According to CHGNet 0.3.0 (machine-learned potential), rock-salt SrTe (uniaxial strain ε = +1% along [111]) has an energy relative to the unstrained cell of 0.126 meV/atom and a uniaxial stress, positive in tension of 0.107 GPa.

According to DFT (r2SCAN), a sheet of Ti2S3Se (on the lattice of Hf2S3Se) (remark: doubtful: the cells may differ in a second way, such as a distortion that only some of them made, so their differences needn't come from the stated change) has an ionization energy of 6.41 eV.

At the MACE-MPA-0 (machine-learned potential) level, CdSiCO (space group #156) shows a formation energy of 0.05 eV per atom.

According to CHGNet 0.3.0+D3(BJ) (machine-learned potential), ZrSe2 (space group #164) (remark: without LO-TO splitting) has a highest zone-center phonon of 193 cm⁻¹.

According to DFT (PBEsol), SnWO5 (space group #6) (-1% biaxial strain parallel to (001)) has an energy relative to the unstrained cell of 2.839 meV/atom and a mean in-plane stress, positive in tension of -2.972 GPa.

According to DFT (PBE), Be10ZnCdO12 (space group #1) (+1% biaxial strain parallel to (010)) has an energy relative to the unstrained cell of 1.551 meV/atom and a mean in-plane stress, positive in tension of 3.298 GPa.

At the DFT (PBEsol) level, Hg4S2SeTe (space group Pmmm) shows a density of 9.746 g/cm³, a lattice constant a of 3.999 Å, a lattice constant b of 5.690 Å and a mean distance from the Hg site to its 6 nearest neighbours of 2.838 Å.

According to DFT (PBE), Pd3Co3GeSi2 (space group #174) (remark: doubtful: it includes the strain energy of another functional's geometry) has a formation energy of -0.41 eV per atom.

At the DFT (PBEsol) level, Mg6ZnO7 (space group #12) shows a lattice constant a of 9.892 Å, a lattice constant b of 2.985 Å, a lattice constant c of 8.948 Å, a density of 4.083 g/cm³, a mean distance to the nearest neighbour of 2.101 Å and a β of the conventional cell of 95.75 °.

At the DFT (r2SCAN) level, Hf4AlN3 (space group #194) (+0.5% biaxial strain parallel to (0001)) shows a calculated band gap of 0.00 eV.

Experiment gives NbNi3 (Pmmn) a = 4.26, b = 5.116, c = 4.565 Å (diffraction, on the paper's own axes). At the DFT (r2SCAN) level, NbNi3 (space group #59) shows a lattice constant a of 4.217 Å, a lattice constant b of 5.063 Å, a lattice constant c of 4.511 Å, a density of 9.277 g/cm³ and a mean distance to the nearest neighbour of 2.503 Å.

At the DFT (PBE) level, ZrNb2TiSi4 (space group #25) (under an applied pressure of 10 GPa) shows a density of states within about 0.2 eV of the Fermi level of 0.525 states/eV per atom.